{"compound": "NbSn₂", "space_group": "Fddd, #70", "system": "under 2 GPa", "method": "DFT-LDA", "density of states within about 0.4 eV of the Fermi level [states/eV per atom]": 0.528}
{"compound": "InGa6P7", "space_group": "R3", "method": "r²SCAN", "energy of formation [eV per atom]": -0.50}
{"compound": "BaSn", "space_group": "P6₃/mmc, #194", "system": "same cell size and shape as BaBi", "method": "r²SCAN", "mean Fermi velocity [10⁵ m/s]": 2.879}
{"compound": "C10H8I2N2Pt", "space_group": "C2/c", "system": "at 4 GPa", "method": "r2SCAN+D3(BJ)", "longest distance from N to its first shell of neighbours [Å]": 1.357, "change in volume [%]": -15.99}
{"compound": "ZrTiSnS₆", "space_group": "R3, #146", "system": "+2% equibiaxial strain in (0001)", "method": "DFT-LDA", "energy relative to the unstrained cell [meV/atom]": 6.970, "mean in-plane stress, positive in tension [GPa]": 2.905}
{"compound": "Li₉NTe₃", "space_group": "Pm3̄m, #221", "method": "MACE-MPA-0+D3(BJ) (machine-learned potential)", "lowest optical phonon at the zone centre (negative if imaginary) [cm⁻¹]": 95.26}
{"compound": "C6Br8O4", "space_group": "P-1", "system": "at 3 GPa", "method": "rVV10", "remark": "doubtful", "hole mass (harmonic mean over directions) [m_e]": 2.503}
{"compound": "MgZn₅STe₃Se₂", "space_group": "Pm, #6", "method": "r²SCAN", "volume [Å³ per atom]": 25.6}
{"compound": "Pt₇Ir", "space_group": "Fm3̄m, #225", "method": "r²SCAN", "density of states within about 0.4 eV of the Fermi level [states/eV per atom]": 1.388}
{"compound": "Zr2TiGe6", "space_group": "C222", "method": "HSE", "volume [Å³ per atom]": 17.2}
{"compound": "Mg4Cd4S7Se", "space_group": "P3m1", "method": "HSE", "volume [Å³ per atom]": 24.5}
{"compound": "ScSi₂", "space_group": "Cmcm, #63", "experiment": "ScSi2 (P6/mmm): volume 14.97 Å³/atom (diffraction)", "method": "PET-OMat-S (machine-learned potential)", "volume [Å³ per atom]": 16.8}
{"compound": "ordered Hf₀.₅Ti₀.₅VGe", "space_group": "I4mm, #107", "method": "r²SCAN", "density of states within about 0.4 eV of the Fermi level [states/eV per atom]": 0.561}
{"compound": "Rb₂LiBiF₆", "space_group": "Fm3̄m, #225", "method": "GGA-PBEsol", "computed band gap [eV]": 4.91}
{"compound": "MgBeSnPbP₄", "space_group": "Aem2, #39", "method": "GGA-PBEsol", "volume [Å³ per atom]": 22.6}
{"compound": "ZrSeTe", "space_group": "I212121", "method": "HSE", "computed smallest direct gap [eV]": 2.103}
{"compound": "YAg₃Al₂", "space_group": "Cmmm, #65", "method": "r²SCAN", "density of states within about 0.2 eV of the Fermi level [states/eV per atom]": 0.380}
{"compound": "Zr₇AlN₂", "space_group": "Fm3̄m, #225", "method": "GGA-PBEsol", "bulk modulus [GPa]": 149}
{"compound": "YCrB4", "space_group": "Cmmm", "method": "PET-OMat-S (machine-learned potential)", "lowest optical phonon at the zone centre (negative if imaginary) [cm⁻¹]": 198.9}
{"compound": "Mn₂Ga₃", "space_group": "P4/m, #83", "system": "ISPIN = 1", "method": "GGA-PBEsol", "density of states within about 0.4 eV of the Fermi level [states/eV per atom]": 1.141, "energy relative to the ferromagnetic start [meV per Mn atom]": 323.0}
{"compound": "Cs2K2HgSb2", "space_group": "R-3m", "method": "r²SCAN", "bulk modulus [GPa]": 12}
{"compound": "Rh₆PdCu", "space_group": "C2/m, #12", "method": "DFT-LDA", "density of states within about 0.2 eV of the Fermi level [states/eV per atom]": 1.385}
{"compound": "Sn₃Hg₃Se₂Te₄", "space_group": "Cm, #8", "method": "r2SCAN+rVV10", "mean distance from the Hg site to its 6 nearest neighbours [Å]": 3.043}
{"compound": "HfMnCoPt", "space_group": "Pmmm, #47", "system": "same cell size and shape as VMnCoPt", "method": "DFT-LDA", "orbital moment of the most magnetic element [μB]": -0.012}
{"compound": "Sc₃Au₂Al₄", "space_group": "C2/m, #12", "method": "r2SCAN+SOC", "density of states within about 0.2 eV of the Fermi level [states/eV per atom]": 0.560}
{"compound": "WNi₂Ga", "space_group": "P4/mmm, #123", "method": "r²SCAN", "density [g/cm³]": 12.34, "mean distance to the nearest neighbour [Å]": 2.527, "lattice constant a [Å]": 2.696, "lattice constant c [Å]": 6.866, "mean distance from the W site to its 12 nearest neighbours [Å]": 2.663}
{"compound": "Ga₇PAs₄Sb₂", "space_group": "R3m, #160", "method": "BEEF-vdW", "volume [Å³ per atom]": 25.5}
{"compound": "MnCo₄Te₆", "space_group": "R3̄, #148", "system": "-3% equibiaxial strain in (0001)", "method": "GGA-PBEsol", "remark": "not the ground state", "volume [Å³ per atom]": 18.1}
{"compound": "Ag₇Cu", "space_group": "Fm3̄m, #225", "method": "SG4", "bulk modulus [GPa]": 121}
{"compound": "zircon-type ScVO₄", "space_group": "I4₁/amd, #141", "system": "+2% equibiaxial strain in (001)", "experiment": "unstrained ScVO4 (I41/amd): volume 11.72 Å³/atom (diffraction)", "method": "PET-OMAD-S+D3(BJ) (machine-learned potential)", "volume [Å³ per atom]": 11.7}
{"compound": "Ba2Lu2O5", "space_group": "Ima2", "method": "r²SCAN", "energy of formation [eV per atom]": -3.41}
{"compound": "Sc₃Cu₄", "space_group": "I4/mmm, #139", "system": "+1.6% equibiaxial strain in (001)", "method": "r²SCAN", "volume [Å³ per atom]": 16.5}